formula, symmetry, system, functional, result, expt.
LiCdPO4, I-4, -0.8% biaxial strain in the (110) plane, DFT (PBE), volume 13.7 Å³/atom, unstrained LiCdPO4 (Pna21): volume 11.54 Å³/atom (diffraction)
orthorhombic titanium monoselenide, Pnma, +2.4% axial strain in the [100] direction, DFT (PBE), calculated band gap 0.00 eV, -
orthorhombic K₂CoTiO₄, Pmm2, -, MACE-MPA-0 (machine-learned potential), volume 13.2 Å³/atom, -
Eu2Os3Tl10, P4/mbm, -, PBE+U, lattice constant a 10.42 Å; lattice constant c 6.784 Å, -